{"compound": "SrCaSb2O2Se3", "space_group": "#8", "method": "HSE", "computed band gap [eV]": 1.0}
{"compound": "PtNi2Cu3", "space_group": "P-6m2", "method": "HSE", "computed band gap [eV]": 0.0}
{"compound": "AgAlTe2", "space_group": "#122", "expt.": "band gap 2.35 eV", "method": "DD-r²SCANH", "computed band gap [eV]": 2.3}
{"compound": "Sr2Ag6Sn", "space_group": "#164", "method": "vdW-DF2", "computed band gap [eV]": 0.0}
{"compound": "(110) Mg2ZrRh surface", "space_group": "#99", "system": "4.6 Å film", "method": "r²SCAN", "computed band gap [eV]": 0.0}
{"compound": "NiAuIn2", "space_group": "P-3m1", "system": "(11-20) surface, 8.3 Å film", "method": "AM05", "computed band gap [eV]": 0.0}
{"compound": "Pd2ZnSi2", "space_group": "#12", "method": "HSE", "computed band gap [eV]": 0.0}
{"compound": "Rb2InBiBr6", "space_group": "R3", "method": "HSE", "computed band gap [eV]": 2.3}
{"compound": "Ba2CaRuO6", "space_group": "#225", "method": "HSEsol", "remark": "not the ground state", "computed band gap [eV]": 0.0}
{"compound": "(110) NaCl-type RuH surface", "system": "9.8 Å film", "method": "HSE", "computed band gap [eV]": 0.0}
{"compound": "ordered NbW0.5Mo0.5", "space_group": "#216", "method": "MGGAC", "computed band gap [eV]": 0.0}
{"compound": "Sc8As4SbPSe2", "space_group": "C2/m", "method": "LDA", "computed band gap [eV]": 0.0}